Computed values

Crystal & Symmetry & Case & Method & Remark & Result & expt. \\
\hline
IrTiHf2O8 & C2/m & - & HSE06 & - & largest on-site spin moment 0.725 μ_B & - \\
MoPF6 & R-3 & - & PBEsol & - & largest on-site spin moment 2.448 μ_B; median photon energy of the optical transitions 5.910 eV & - \\
PdFeO2 & R-3m & - & AM05 & doubtful: the result may owe much to the strain of another method's geometry & largest on-site spin moment 1.262 μ_B & - \\
CrCoCu2O4 & P-3m1 & ferromagnetic alignment & AK13 & - & largest on-site spin moment 2.946 μ_B & - \\
C4H12Br2CuN20 & P4nc & - & PBEsol+D3(BJ) & - & largest on-site spin moment 0.594 μ_B & - \\
orthorhombic CuGeO3 & Pmma & +3% shear strain between [001] and [100] & HSE06+D3(BJ) & - & largest on-site spin moment 0.756 μ_B & - \\
W3VS3Se5 & P3m1 & - & HSE06+D3(BJ) & - & largest on-site spin moment 1.220 μ_B & - \\
Ag5Ti & Cmmm & cell parameters taken from MnAg5 & r2SCAN & - & largest on-site spin moment 1.277 μ_B & - \\
V2La5O12 & C2/m & spins antiparallel between neighbouring (110) planes & PBEsol & - & largest on-site spin moment 0.513 μ_B; energy relative to the solution obtained from ferromagnetic initial spins -50.66 meV per V atom & - \\
iron phosphate & C2 & - & PBEsol & - & largest on-site spin moment 3.924 μ_B & FePO4 (Pnma): ordered moment = 4.15 μB (for Fe, at 2 K, by neutron diffraction, on a powder) \\
weberite-type NbGd3O7 & C222_1 & under an applied pressure of 15 GPa & TM & - & largest on-site spin moment 6.740 μ_B & - \\
CrRb3Te4 & I-43m & (001) in-plane biaxial strain of -1% & HSE06 & - & largest on-site spin moment 2.930 μ_B & - \\